First-principles data

- GaS [P-6m2]: CHGNet 0.3.0+D3(BJ) (machine-learned potential) volume 20.7 Å³ per atom; vs experiment: GaS (P63/mmc): volume 21.57 Å³/atom (diffraction)
- ZrPd4AuZn2 [R-3m], at 5 GPa: DFT-PBEsol density of states within about 0.2 eV of the Fermi level 0.553 states/eV per atom
- Hf2CN [C2, No. 5]: PET-OMAD-S (machine-learned potential) volume 11.8 Å³ per atom
- Nb2CrN3 [P-6m2, No. 187], under 4 GPa: LAK (remark: doubtful) density of states within about 0.2 eV of the Fermi level 0.439 states/eV per atom